Simulation summary

* Fe5Ga2B2 in Cmce, (100) surface: r2SCAN work function φ 4.34 eV
* GaOF in P4_12_12: r2SCAN V/N 11.2 Å^3/atom
* Er2Cu(SeO4)2(TeO3)2 in P-1: r2SCAN+U (remark: 4f levels left out) theoretical minimum direct energy gap 2.55 eV
* Mg2ZnO3 in Imm2: HSE06 theoretical E_g 4.12 eV
* Sn5Se6(131) in C2/m: r2SCAN+rVV10 surface energy γ 0.33 J/m2
* 2H-CuAlO2 in P63/mmc: the RPA on the volume (on r2SCAN's orbitals) volume in the random-phase approximation 10.11 Å^3/atom; vs measured: volume 9.99 Å³/atom (diffraction)
* SrAl2O4 in C2: r2SCAN G 47 GPa, elastic modulus (E) 118 GPa
* Ta3Al2Si4 in Fddd: r2SCAN magnetic moment 0.00 Bohr magnetons per atom
* CsCuO2 in Cmcm: r2SCAN V/N 21.9 Å^3/atom; vs measured: volume 21.59 Å³/atom (diffraction)
* BaSrNiWO6 in F-43m: r2SCAN+DMFT at 600 K fraction of states at the poorer edge of the gap from a single magnetic species in dynamical mean-field theory 0.00 %
* Mg6SeS5 in C2/m: r2SCAN G 55 GPa, elastic modulus (E) 134 GPa
* Mn3Ni5 in Cmmm: r2SCAN V/N 11.5 Å^3/atom